DFT results

* zinc blende mercuric telluride: DFT-PBEsol (remark: doubtful: two programs disagree under PBEsol) lattice thermal conductivity at 300 K, averaged over x, y and z 2.263 W/m·K, average lattice thermal conductivity of the isotopically pure crystal at 300 K 2.273 W/m·K; vs measured: thermal conductivity 2 W/(m K) (298 K, undoped)
* GaAlPSb (space group #25), ε_biax = +3% in the (010) plane: PET-MAD-S 1.6 (machine-learned potential) lattice thermal conductivity at 300 K, averaged over x, y and z 21.81 W/m·K, average lattice thermal conductivity of the isotopically pure crystal at 300 K 22.33 W/m·K
* La2O3 (lanthanum(III) oxide) (space group #167): PET-OMat-S (machine-learned potential) lattice thermal conductivity at 300 K, averaged over x, y and z 5.199 W/m·K, lattice thermal conductivity perpendicular to the c axis at 300 K 5.482 W/m·K, lattice thermal conductivity parallel to c (300 K) 4.633 W/m·K, average lattice thermal conductivity of the isotopically pure crystal at 300 K 5.199 W/m·K
* NaBaHgSb (space group F-43m): DFT-r2SCAN lattice thermal conductivity at 300 K, averaged over x, y and z 0.407 W/m·K, average lattice thermal conductivity of the isotopically pure crystal at 300 K 0.407 W/m·K
* NaLiAl2O4 (space group #166), superlattice period 2 + 2: PET-MAD-S 1.6 (machine-learned potential) lattice thermal conductivity at 300 K, averaged over x, y and z 16.41 W/m·K, lattice thermal conductivity perpendicular to the c axis at 300 K 22.26 W/m·K, lattice thermal conductivity parallel to c (300 K) 4.731 W/m·K, average lattice thermal conductivity of the isotopically pure crystal at 300 K 16.74 W/m·K
* strontiofluorite (strontium fluoride): DFT-PBEsol lattice thermal conductivity at 300 K, averaged over x, y and z 8.027 W/m·K, average lattice thermal conductivity of the isotopically pure crystal at 300 K 8.038 W/m·K; vs measured: thermal conductivity 8 W/(m K) (295 K)
* AlB4N5 (space group #44), ε_biax = -1% in the (001) plane: PET-OMat-S+D3(BJ) (machine-learned potential) lattice thermal conductivity at 300 K, averaged over x, y and z 185.3 W/m·K, average lattice thermal conductivity of the isotopically pure crystal at 300 K 210.1 W/m·K
* InAl3N4 (space group #38), ε_biax = -1.5% in the (001) plane: PET-OMAD-S (machine-learned potential) lattice thermal conductivity at 300 K, averaged over x, y and z 77.47 W/m·K, average lattice thermal conductivity of the isotopically pure crystal at 300 K 77.92 W/m·K
* MgGeN2 (magnesium germanium nitride) (space group #166), +1% [11-20] uniaxial strain: DFT-PBEsol (remark: doubtful) lattice thermal conductivity at 300 K, averaged over x, y and z 16.88 W/m·K, lattice thermal conductivity parallel to c (300 K) 14.04 W/m·K
* t-hafnium dioxide: PET-OMAD-S (machine-learned potential) lattice thermal conductivity at 300 K, averaged over x, y and z 3.949 W/m·K, lattice thermal conductivity perpendicular to the c axis at 300 K 4.301 W/m·K, lattice thermal conductivity parallel to c (300 K) 3.245 W/m·K, average lattice thermal conductivity of the isotopically pure crystal at 300 K 3.952 W/m·K; vs measured: HfO2 (monoclinic, P21/c): thermal conductivity 1.67 W/(m K) (311 K); HfO2 (phase not stated): thermal conductivity 1.7 W/(m K) (298 K, typical insulator ceramic, specific gravity 9.0)
* half-Heusler ZrCoBi, +2% [110] uniaxial strain: PET-MAD-S 1.6 (machine-learned potential) lattice thermal conductivity at 300 K, averaged over x, y and z 14.38 W/m·K, average lattice thermal conductivity of the isotopically pure crystal at 300 K 14.62 W/m·K; vs measured: unstrained ZrCoBi (F-43m): thermal conductivity 9 W/(m K) (polycrystal, 295 K, less the electrons' part)
* Y2O2Te (space group I4/mmm), -0.8% biaxial strain in the (110) plane: PET-OMAD-S (machine-learned potential) lattice thermal conductivity at 300 K, averaged over x, y and z 12.43 W/m·K, lattice thermal conductivity perpendicular to the c axis at 300 K 15.54 W/m·K, lattice thermal conductivity parallel to c (300 K) 6.207 W/m·K, average lattice thermal conductivity of the isotopically pure crystal at 300 K 12.69 W/m·K
* cubic cadmium(II) sulfide (space group #216), under +3% shear between [110] and [001]: PET-OMat-S (machine-learned potential) lattice thermal conductivity at 300 K, averaged over x, y and z 16.61 W/m·K, average lattice thermal conductivity of the isotopically pure crystal at 300 K 17.42 W/m·K; vs measured: unstrained CdS (P63mc): thermal conductivity 20 W/(m K) (283 K, handbook value)
* LiNbO2 (space group P63/mmc), +2% uniaxial strain along [11-20]: DFT-r2SCAN lattice thermal conductivity at 300 K, averaged over x, y and z 18.21 W/m·K, lattice thermal conductivity perpendicular to the c axis at 300 K 25.04 W/m·K, lattice thermal conductivity parallel to c (300 K) 4.536 W/m·K, average lattice thermal conductivity of the isotopically pure crystal at 300 K 18.47 W/m·K
* GaAl4N5 (space group #87), pressure: 8 GPa: PET-OMat-S+D3(BJ) (machine-learned potential) lattice thermal conductivity at 300 K, averaged over x, y and z 35.90 W/m·K, lattice thermal conductivity perpendicular to the c axis at 300 K 33.53 W/m·K, lattice thermal conductivity parallel to c (300 K) 40.64 W/m·K, average lattice thermal conductivity of the isotopically pure crystal at 300 K 36.21 W/m·K
* GaAl2N3 (space group #129): PET-OMAD-S (machine-learned potential) lattice thermal conductivity at 300 K, averaged over x, y and z 19.29 W/m·K, lattice thermal conductivity perpendicular to the c axis at 300 K 21.14 W/m·K, lattice thermal conductivity parallel to c (300 K) 15.60 W/m·K, average lattice thermal conductivity of the isotopically pure crystal at 300 K 19.39 W/m·K